Simulation summary

La4O3S3 in P2/m, monoclinic, at 4.5 GPa by PBEsol → a-axis lattice constant 6.454 Å, b-axis lattice constant 3.863 Å, lattice constant c 8.069 Å, density ρ 5.818 g/cm³, mean NN distance 2.509 Å, minimum first-shell distance around S 2.668 Å
O6SrZr3 in R32, rhombohedral by r2SCAN → atomic volume 13.2 A^3/atom
AlLaLuO6Sc in R3, rhombohedral by MACE-MPA-0 (machine-learned potential) → second-order elastic constant C44 44.00 GPa, ν_VRH 0.281, polycrystalline P-wave velocity 5.745 km s⁻¹, polycrystalline shear wave velocity 3.169 km s⁻¹, Debye temperature Θ_D from the average sound velocity 447.9 K
Bi2Sb2Se3Te3 in Cm, monoclinic, +3% biaxial strain in the (001) plane, other dimensions held by PBE+D3(BJ) → mean NN distance 2.938 Å, minimum first-shell distance around Bi 2.905 Å, longest Bi–neighbour distance in the first coordination sphere 3.228 Å
α-cristobalite SiO2 in P41212 by MACE-MPA-0 (machine-learned potential) → atomic volume 15.5 A^3/atom [measured: volume = 14.27 Å³/atom (296 K, diffraction)]
As2BaNi2 in I4/mmm, tetragonal, at 20 GPa by TPSS → computed band gap 0.00 eV [measured: As2BaNi2 (C2/m) at ambient pressure: band gap = 0 eV (a metal, no gap)]
NiO in R-3m, rhombohedral by SevenNet-0 (machine-learned potential) → atomic volume 9.4 A^3/atom [measured: NiO (Fm-3m): volume = 9.11 Å³/atom (diffraction)]
CdO3Sn in R32, rhombohedral by PBE+D3(BJ) (remark: doubtful: the gap is so narrow that the bands may be inverted) → CBM effective mass 0.13 m0
ordered Ge0.375Si0.625 in P3m1, trigonal by GFN1-xTB (tight binding) → atomic volume 22.8 A^3/atom
GaAl7N8 in P3m1, -2.25% biaxial strain in the (0001) plane, other dimensions held by PBE → direction-averaged hole mass m_h (harmonic mean) 0.756 m0, energy relative to the unstrained structure 17.94 meV atom⁻¹, average in-plane normal stress (+ tensile, − compressive) -12.25 GPa
InGaAs2 in Pmn21, on the lattice of InGaP2 by PBEsol → CBM effective mass 0.04 m0
ferroelectric LiNbO3, -0.75% biaxial strain in the (0001) plane by HSE06 → computed band gap 4.87 eV [measured: unstrained LiNbO3 (R3c): band gap = 4.19 eV (ultraviolet reflectivity)]
zinc-blende MgSe by PBE → bulk modulus B 45 GPa [measured: MgSe (Fm-3m): bulk modulus = 62.8 GPa (powder, energy-dispersive X-ray diffraction under pressure)]
Co4FePt3 in I4/mmm, +3% biaxial strain in the (001) plane, other dimensions held by PBEsol → total magnetic moment per atom 1.39 Bohr magnetons per atom
CGeSi2 in Pmn2_1, orthorhombic, -0.75% biaxial strain in the (001) plane by PBEsol → longest C–neighbour distance in the first coordination sphere 1.965 Å, lattice strain perpendicular to the (001) planes 0.294 %
Ge2ScGaS5 in P3m1, at 4 GPa by rev-vdW-DF2 → a-axis lattice constant 3.648 Å, lattice constant c 14.56 Å, density ρ 4.159 g/cm³, mean NN distance 2.517 Å, minimum first-shell distance around Sc 2.461 Å, longest Sc–neighbour distance in the first coordination sphere 2.669 Å